α-stannous sulfide; HSE06 hybrid DFT; calculated min. direct gap: 1.38 eV [experiment: smallest direct gap = 1.23 eV (20 K, photoreflectance)]
Li₂CuIn (space group F4̄3m); r2SCAN meta-GGA; V/N: 15.5 Å³ per atom
GaGeSiP (space group R3m); r2SCAN meta-GGA; low-frequency dielectric constant: 12.5
Ca₅MgTi₆O₁₈ (space group Pmc2₁); r2SCAN meta-GGA; density: 4.03 g/cm³; decomposition energy (negative if stable): 24 meV/atom; E_coh: 6.43 eV/atom
Hg(SCN)Cl (space group Pnma); r2SCAN+rVV10; low-frequency dielectric constant: 9.6
K₂In₇ (space group P3̄m1); isotropic Eliashberg theory in PBEsol; isotropic Eliashberg T_c: 2.6 K
LiLuI₃ (space group P6₃22); r2SCAN+rVV10; density: 5.81 g/cm³; decomposition energy (negative if stable): 114 meV/atom; E_coh: 3.37 eV/atom; density of states at the Fermi level: 0.31 per eV per atom
SrSb₃ (space group Pm3̄m), wavelength: 532, thickness: 10; PBEsol, from the optical spectrum; plasma frequency of the conduction electrons: 7.07 eV